Calculated properties

Task: estimate the GGA-PBEsol result for tetragonal Ti-Ir-Rh-In compound TiIrRhIn [I-4m2].
Answer: formation energy -0.64 eV atom⁻¹

Task: estimate the r²SCAN result for orthorhombic Zr-Ti-Pd-Zn compound ZrTi2Pd3Zn6 [Imm2].
Answer: cell volume per atom 15.0 Å³ per atom

Q: What does GGA-PBEsol give for Pd4PtAg4 [I4/mmm] (+2% uniaxial strain along [001], other dimensions held)?
A: The lowest zone-center optical phonon frequency (negative if imaginary) is 100.4 cm^-1.

Q: What does r²SCAN give for trigonal LaYCu2S4 (lanthanum yttrium copper sulfide) [P-3m1]?
A: The unit-cell edge length a is 4.252 Å, the lattice parameter c is 14.07 Å, the mass per unit volume is 3.642 g/cm3, the mean NN distance is 2.291 Å, the shortest Y nearest-neighbour distance is 2.788 Å and the distance from Y to its farthest first-shell neighbor is 2.788 Å.

Task: estimate the PET-MAD-S 1.6 (machine-learned potential) result for orthorhombic Mg-Pt-Pd compound Mg2PtPd [Cmmm].
Answer: cell volume per atom 15.6 Å³ per atom

Q: What does GAM give for hexagonal ordered Al1.5Ga0.5YN3 [P-6m2]?
A: The mh* (harmonic average over directions) is 1.405 m₀.

Q: What does PET-MAD-S 1.6+D3(BJ) (machine-learned potential) give for Cs4SiGeS6 [Cm] (at 8 GPa) (remark: without LO-TO splitting)?
A: The highest-frequency Γ mode without LO–TO splitting is 615 cm^-1.

Q: What does GGA-PBEsol give for rhombohedral CsMgH3 (cesium magnesium hydride) [R-3m]?
A: The cell volume per atom is 16.0 Å³ per atom.

Q: What does LDA give for tetragonal Y2HfP3 (yttrium hafnium phosphide) [I4/mmm]?
A: The formation energy is -1.59 eV atom⁻¹.

Q: What does PET-OMAD-S (machine-learned potential) give for tetragonal Li3NbO4 (lithium niobium oxide) [I4/mmm] (6 GPa)?
A: The cell volume per atom is 8.4 Å³ per atom.
When Li3NbO4 (C2/m) at ambient pressure is measured, the volume is 9.48 Å³/atom (300 K, diffraction).

Task: estimate the revPBE0 result for trigonal Ti2Sn3S7Se3 [P3m1] (-1.5% strain applied along the [11-20] axis) (remark: doubtful: the cells may differ in a second way, such as a distortion that only some of them made, so their differences needn't come from the stated change).
Answer: calculated band gap 1.46 eV

Q: What does WC give for MoNi2 [Fd-3m]?
A: The density of states within about 0.2 eV of the Fermi energy is 1.327 states/eV per atom.